1. Al12O17 (space group P63/mmc): DFT (r2SCAN) computed band gap 3.7 eV
2. La3Sc2Al3O12 (space group Ia-3d): DFT (r2SCAN) computed band gap 4.3 eV
3. In8Te12S3 (space group C2/c): HSE06 with spin-orbit coupling computed band gap 1.6 eV
4. MgZrN2 (space group R3m): hybrid DFT (HSE06) computed band gap 2.0 eV
5. Mo2HgSe4 (space group P-3m1): hybrid DFT (HSE06) computed band gap 0.8 eV
6. NiSeO4 (space group Cmcm): hybrid DFT (HSE06) computed band gap 4.4 eV
7. Sr3As2O (space group P4/mbm): hybrid DFT (HSE06) computed band gap 1.2 eV
8. InPb2Te2Br (space group P21/m): hybrid DFT (HSE06) computed band gap 1.0 eV
9. Sn2SrSe5 (space group Pbam): hybrid DFT (HSE06) computed band gap 0.8 eV
10. Y17Ga6CmO36 (space group Cm): hybrid DFT (HSE06) computed band gap 4.7 eV
11. CrPdO4 (space group Cmmm): hybrid DFT (HSE06) computed band gap 1.5 eV
12. V6N7 (space group P-6m2): DFT (r2SCAN) computed band gap 0.0 eV
13. Nb4SbO20P3 (space group P-4): hybrid DFT (HSE06) computed band gap 4.3 eV
14. Sn2Ca5As6 (space group Pbam): r²SCAN+rVV10 computed band gap 0.5 eV
15. triple perovskite barium cobalt tantalate: hybrid DFT (HSE06) computed band gap 3.5 eV
16. Si2AsPCl2 (space group P3): DFT (r2SCAN) computed band gap 3.0 eV
17. LaTlTe2 (space group R-3m): hybrid DFT (HSE06) computed band gap 1.4 eV
18. zinc tin phosphide (space group P-4m2): DD-RSH-CAM with spin-orbit coupling computed band gap 1.3 eV [measured: ZnSnP2 (I-42d): band gap 1.68 eV]
19. Sm5Sr16K3SbAsS22 (space group Cm): hybrid DFT (HSE06) (remark: 4f levels left out) computed band gap 1.9 eV
20. Pd3NaAsP5 (space group C2/c): DFT (r2SCAN) computed band gap 0.8 eV
21. AlNiAgBr6 (space group R3): DFT (r2SCAN) computed band gap 1.7 eV
22. InMn3Bi2O11 (space group Pn-3): hybrid DFT (HSE06) computed band gap 0.0 eV
23. YLiGe (space group F-43m): hybrid DFT (HSE06) computed band gap 1.1 eV
24. LiAsTeO6 (space group P-421m): r²SCAN+rVV10 computed band gap 0.9 eV